| formula | space group | case | functional | remark | work function Φ [eV] | lab value |
|---|---|---|---|---|---|---|
| TiHfGeSi₃ | - | film with its surfaces parallel to the (100) planes, roughly 9 angstroms thick, using the ordered phase's crystallographic axes, outermost germanium atoms replaced by platinum | r2SCAN meta-GGA | - | 4.12 | - |
| MnP-type NiSi | Pnma | (100) surface, 10.2 Å film | DFT (PBE) | - | 4.75 | NiSi (Pnma): work function = 4.84 eV (approximate value) |
| HfTaSe4 | - | Bi substituting for Se (next to 2 Hf and 1 Ta) in a sheet, 6.25% Bi | DFT-LDA | doubtful | 5.25 | - |
| NiPdSi₂ | Pmn2₁ | (1 0 0) slab, 6.8 Å slab | DFT (PBE) | - | 4.62 | - |
| TiSi | Cmmm | (0 1 0) slab, 16.4 Å slab | WC | - | 3.38 | - |
| NbSiAs | P4/nmm | (1 0 0) slab, 7.0 Å slab | DFT (PBE) | - | 4.32 | - |
| AuLi₃ | Fm3̄m | (1 1 0) slab, 13.2 Å slab | rSCAN | - | 3.22 | - |
| Ni₂SbTe₂ | P6₃/mmc | (112̄0) slab, 5.8 Å slab | DFT (PBE) | - | 4.81 | - |
| TiNiSi-type CoMnSi | - | (0 1 0) slab, 5.4 Å slab | DFT (PBEsol) | - | 4.76 | - |
| Ru2HgSi | P4/mmm | (110) surface, 4.1 Å film | DFT (PBE) | - | 4.28 | - |
| Ta2NbC3 | C2/m | (100) surface, 20.0 Å film | DFT (PBE) | - | 3.40 | - |
| WVCN | R3m | (112̄0) slab, 6.0 Å slab | DFT (PBEsol) | - | 4.44 | - |
| Al₄Sr | I4/mmm | (1 0 0) slab, 6.6 Å slab | PBE+D3 | - | 3.86 | Al4Sr (body-centred tetragonal, I4/mmm): work function = 3.05 eV (film, (001) face, UPS secondary electron cutoff) |
| SnPdCuAg | Pmn2₁ | (1 0 0) slab, 4.5 Å slab | MS2 | - | 4.48 | - |
| CaB₆ | Pm3̄m | (1 1 0) slab, 5.8 Å slab | DFT-LDA | doubtful | 5.27 | CaB6 (Pm-3m): work function = 2.86 eV (thermionic emission) |
| CoGe | - | film with its surfaces parallel to the (100) planes, thickness of about 11 Å, with substitution of the outermost Co by Ni | DFT (PBEsol) | - | 4.75 | - |
| Pb₆S₅Se | C2/m | (1 0 0) slab, 6.4 Å slab | DFT (PBE) | doubtful | 4.29 | - |
| 2H-TaS₂ | - | 2D slab, 2-layer slab | WC | - | 5.97 | TaS2 (P63/mmc): work function = 5.6 eV |
| CeGa2Al2 | I4/mmm | (100) surface, 4.2 Å film | DFT (PBE) | - | 4.16 | - |
| Sn₂CuAg₃ | Immm | (0 1 0) slab, 6.3 Å slab | DFT (PBE) | - | 4.11 | - |
| D019 CdMg₃ | - | (0001) slab, 7.7 Å slab | RPBE | - | 3.24 | - |
| Zr₂HfCN₂ | Immm | (0 0 1) slab, 9.8 Å slab | r2SCAN meta-GGA | - | 2.28 | - |
| hexagonal close-packed Ni | - | (0001) slab, 4.1 Å slab | DFT (PBEsol) | - | 5.10 | Ni (A1 (fcc), Fm-3m): work function = 5.01 eV (photoelectric emission) |
| arsenopyrite-type RuSbTe | - | (0 0 1) slab, 9.1 Å slab | r2SCAN meta-GGA | - | 4.68 | - |